DFT results

## Al5N3PAs [Imm2]
HSE06 results
calculated min. direct gap: 0.989 eV

## Nb2GeAs3 [P-4m2]
HSE06 results
enthalpy of formation: -0.52 eV per atom

## LiGaS2 [I-42d]
PET-OMat-S+D3(BJ) (machine-learned potential) results
lowest zone-center optical phonon frequency (negative if imaginary): 114.5 cm-1

## BaGa2B2O7 [Cmcm], -3% biaxial strain in the (001) plane
PBEsol results
volume: 11.8 Å³ per atom
lab value: unstrained BaGa2B2O7 (Cmcm): volume = 12.36 Å³/atom (diffraction)

## Mg2STe [I-42d]
HLE17 results
electron effective mass m*: 0.26 m_e

## ordered Hg0.5Zn0.5Te [P3m1]
r2SCAN results
volume: 32.0 Å³ per atom

## Sr3Cu2Fe2O5S2 [I4/mmm]
OFR2 results
calculated band gap E_g: 0.00 eV

## CuIr7 [Fm-3m]
PBEsol results
density of states within about 0.2 eV of the Fermi energy: 1.335 states/eV per atom

## VMn2Ge [P4/mmm], on the lattice of VMn2Si
TM results
calculated band gap E_g: 0.00 eV

## SrCaPb2Te4 [Imma]
TM results
remark: doubtful: it includes the strain energy of another functional's geometry
enthalpy of formation: -1.04 eV per atom

## B11 TiAg [P4/nmm], +1.6% uniaxial strain along [110]
PET-OMAD-S (machine-learned potential) results
strain energy per atom: 0.272 meV/atom
uniaxial stress (tension positive): 0.326 GPa

## Ag2SiO3 [P212121], +1.6% uniaxial strain along [010]
MACE-MPA-0+D3(BJ) (machine-learned potential) results
volume: 13.7 Å³ per atom
lab value: unstrained Ag2SiO3 (P212121): volume = 13.35 Å³/atom (diffraction)